Computed values

titanium (space group Fm3̄m)
functional: DFT (LDA)
volume per atom: 16.1 Å³ per atom
experiment: Ti (P63/mmc): volume = 17.66 Å³/atom (diffraction)

VNbCN (space group P3m1)
functional: PET-MAD-S 1.6 (machine-learned potential)
volume per atom: 9.9 Å³ per atom

zinc-blende AlAs (space group F-43m)
functional: DFT (LDA)
volume per atom: 22.4 Å³ per atom
experiment: volume = 22.67 Å³/atom (diffraction)

CsCl-type cobalt aluminide, biaxially strained by -1.5% in the (001) plane
functional: rVV10
volume per atom: 11.5 Å³ per atom

hexagonal PtSn, at 2 GPa
functional: LAK
volume per atom: 20.8 Å³ per atom
experiment: PtSn (P63/mmc) at ambient pressure: volume = 19.81 Å³/atom (diffraction)

rock-salt TiC (space group Fm-3m), -1.2% biaxial strain in the (001) plane
functional: rev-vdW-DF2
volume per atom: 9.9 Å³ per atom
experiment: unstrained TiC (Fm-3m): volume = 10.13 Å³/atom (diffraction)

zinc telluride, +3% uniaxial strain parallel to [111]
functional: PET-MAD-S 1.6 (machine-learned potential)
volume per atom: 29.0 Å³ per atom
experiment: unstrained ZnTe (F-43m): volume = 28.08 Å³/atom (diffraction)

SrIr2 (space group Fd-3m)
functional: DFT-PBEsol
volume per atom: 18.6 Å³ per atom

rock-salt strontium selenide (space group Fm3̄m), at 4 GPa
functional: PET-OMat-S (machine-learned potential)
volume per atom: 28.8 Å³ per atom
experiment: SrSe (Fm-3m) at ambient pressure: volume = 30.23 Å³/atom (diffraction)

ordered Ti₀.₅Zr₀.₅N (space group P6̄m2)
functional: DFT-PBE
volume per atom: 11.0 Å³ per atom

BeHgS₂ (space group R3m), +3.6% uniaxial strain parallel to [0001]
functional: PET-OMat-S (machine-learned potential)
volume per atom: 20.3 Å³ per atom

L12 ZrIr₃ (space group Pm3̄m), biaxially strained by -1.5% in the (001) plane
functional: DFT-PBEsol
volume per atom: 15.0 Å³ per atom
experiment: unstrained ZrIr3 (Pm-3m): volume = 15.29 Å³/atom (diffraction)

Y₂AlN₃ (space group P3̄m1)
functional: MACE-MPA-0 (machine-learned potential)
volume per atom: 12.6 Å³ per atom

TiAl₂ (space group P3̄m1)
functional: DFT-PBEsol
volume per atom: 16.3 Å³ per atom
experiment: TiAl2 (Cmmm): volume = 16.09 Å³/atom (diffraction)

KYS2 (space group R-3m)
functional: DFT-PBEsol
volume per atom: 25.0 Å³ per atom
experiment: volume = 25.54 Å³/atom (293 K, diffraction)

wurtzite zinc(II) sulfide (space group P6₃mc)
functional: DFT-PBEsol
volume per atom: 19.2 Å³ per atom
experiment: volume = 19.81 Å³/atom (diffraction)

tetragonal lanthanum dicarbide (space group I4/mmm), +1% uniaxial strain parallel to [110]
functional: DFT-PBEsol
volume per atom: 16.6 Å³ per atom
experiment: unstrained LaC2 (I4/mmm): volume = 16.95 Å³/atom (diffraction)

HfTa₃Al₂C₂ (space group P3m1)
functional: DFT (r2SCAN)
volume per atom: 14.7 Å³ per atom

shandite Rh3Sn2S2 (space group R-3m)
functional: DFT-PBE
volume per atom: 18.2 Å³ per atom

Si₂P₂O (space group Cmc2₁)
functional: DFT-PBEsol
volume per atom: 18.0 Å³ per atom

rubidium azide (space group P4/mmm), at 8 GPa
functional: DFT (r2SCAN)
volume per atom: 15.6 Å³ per atom

ordered CdS₀.₅Te₀.₅ (space group R3̄m)
functional: DFT (r2SCAN)
volume per atom: 24.2 Å³ per atom

α-tin (space group Fd3̄m), biaxially strained by +1.5% in the (110) plane
functional: DFT-PBEsol
volume per atom: 35.7 Å³ per atom
experiment: unstrained Sn (Fd-3m): volume = 34.19 Å³/atom (diffraction)

VNbCB (space group R3m)
functional: MACE-MPA-0 (machine-learned potential)
volume per atom: 10.6 Å³ per atom